Calculated properties

| Formula | Space group | System | Functional | Average volume per atom [Å^3/atom] | expt. |
|---|---|---|---|---|---|
| Cr3Si-type V₃Ge | - | uniaxially strained by +2% along [111] | PET-OMAD-S (machine-learned potential) | 13.1 | unstrained V3Ge (Pm-3n): volume 13.48 Å³/atom (diffraction) |
| ZrSnGe₄Si₂O₁₆ | Cm | - | DFT (r2SCAN) | 9.7 | - |
| AlBNAs | Pmm2 | - | DFT-PBEsol | 12.2 | - |
| SnO2 | P42/nmc | - | DFT-PBE | 11.9 | SnO2 (P42/mnm): volume 11.92 Å³/atom (diffraction) |
| Fe₆Co₂PtNi₃ | Pm | +1.2% (001) biaxial strain | SevenNet-0 (machine-learned potential) | 11.8 | - |
| NbTi | Pm-3m | - | DFT-PBEsol | 16.7 | - |
| Al₆P₅As | P-4m2 | under 2 GPa | DFT-PBEsol | 20.4 | - |
| SrCaZr₂O₆ | P4/mmm | - | DFT-PBEsol | 13.9 | - |
| Ruddlesden-Popper Sr₂TiO₄ | - | -2% (110) biaxial strain | DFT-PBE | 13.6 | unstrained Sr2TiO4 (I4/mmm): volume 13.58 Å³/atom (diffraction) |
| MnFePtNi | Cmmm | - | DFT (LDA) | 11.6 | - |
| Sn2Ge3Te5 | C2/m | +0.5% biaxial strain in the (001) plane | DFT-PBEsol | 28.0 | - |
| YbMg₂Sb₂ | P-3m1 | - | DFT (r2SCAN) | 28.0 | volume 28.24 Å³/atom (diffraction) |
| GaVTe₄ | P2/m | uniaxially strained by -1% along [001] | PBE+D3(BJ) | 25.5 | - |
| Pb₄SSeTe₂ | C2/m | - | SevenNet-0 (machine-learned potential) | 32.0 | - |
| PbSi₄CGe₄ | R3m | under 2 GPa | GFN1-xTB (tight binding) | 20.5 | - |
| PbSiO₄ | P2₁ | - | DFT-PBE | 16.5 | - |